First-principles data

zinc-blende cadmium telluride (No. 216)
functional: r2SCAN+rVV10
G (polycrystalline average): 13.6 GPa
orientation-averaged Young's modulus: 36.8 GPa
Poisson's ratio (polycrystalline average): 0.355
C11: 53.1 GPa
C12: 37.1 GPa
C13: 37.1 GPa
experimental value: shear modulus 14 GPa (polycrystal, 298 K), Young's modulus 36.5 GPa (polycrystal, 298 K, hot-pressed), Poisson's ratio 0.4, C11 53.5 GPa (300 K), C12 36.8 GPa (298 K)

BaMnF4 (barium manganese fluoride) (No. 36)
functional: vdW-DF3-opt2
G (polycrystalline average): 21.2 GPa
orientation-averaged Young's modulus: 56.5 GPa
Poisson's ratio (polycrystalline average): 0.330
C11: 136 GPa
C12: 42.1 GPa
C13: 59.2 GPa

trigonal lithium niobate
functional: B3LYP
G (polycrystalline average): 62.0 GPa
orientation-averaged Young's modulus: 157 GPa
Poisson's ratio (polycrystalline average): 0.263
C11: 195 GPa
C12: 60.3 GPa
C13: 61.8 GPa
experimental value: shear modulus 68 GPa, Young's modulus 170 GPa, Poisson's ratio 0.25, C11 203 GPa (single crystal, constant field), C12 53 GPa (single crystal), C13 74.9 GPa (single crystal, congruent composition)

α-magnesium
functional: HSEsol
G (polycrystalline average): 21.0 GPa
orientation-averaged Young's modulus: 53.3 GPa
Poisson's ratio (polycrystalline average): 0.268
C11: 63.2 GPa
C12: 27.3 GPa
C13: 22.5 GPa
experimental value: shear modulus 16.5 GPa (cast), Young's modulus 44 GPa (hcp, 293 K), Poisson's ratio 0.28 (hcp, 298 K), C11 59.7 GPa (hcp, single crystal, 298 K), C12 25.6 GPa (hexagonal, single crystal, 298 K), C13 21.44 GPa (single crystal, 298 K)

Mn3O4 (manganese(II,III) oxide) (No. 141)
functional: revPBE+D3
remark: D3 may have made this false
G (polycrystalline average): 39.9 GPa
orientation-averaged Young's modulus: 108 GPa
Poisson's ratio (polycrystalline average): 0.355
C11: 233 GPa
C12: 83.4 GPa
C13: 92.8 GPa

pyrite iron disulfide (No. 205)
functional: MS2
G (polycrystalline average): 141 GPa
orientation-averaged Young's modulus: 317 GPa
Poisson's ratio (polycrystalline average): 0.125
C11: 384 GPa
C12: 19.7 GPa
C13: 19.7 GPa
experimental value: shear modulus 125.7 GPa (295 K, Voigt-Reuss-Hill average of measured elastic constants), Young's modulus 286.8 GPa (pyrite, 298 K, average value), Poisson's ratio 0.16 (pyrite), C11 381.8 GPa (pyrite, single crystal, 298 K), C12 30.8 GPa (pyrite, single crystal, 298 K)

fluorite cadmium fluoride
functional: HSE06+D3
G (polycrystalline average): 33.5 GPa
orientation-averaged Young's modulus: 91.2 GPa
Poisson's ratio (polycrystalline average): 0.362
C11: 189 GPa
C12: 70.8 GPa
C13: 70.8 GPa
experimental value: shear modulus 33 GPa, Poisson's ratio 0.36 (fluorite, 295 K, Hill average of single-crystal constants, ultrasonic pulse), C11 184 GPa (fluorite, single crystal, 295 K), C12 67 GPa (cubic)

Ca2Fe2O5 (Pnma)
functional: HSE06
G (polycrystalline average): 62.1 GPa
orientation-averaged Young's modulus: 162 GPa
Poisson's ratio (polycrystalline average): 0.303
C11: 216 GPa
C12: 93.5 GPa
C13: 92.6 GPa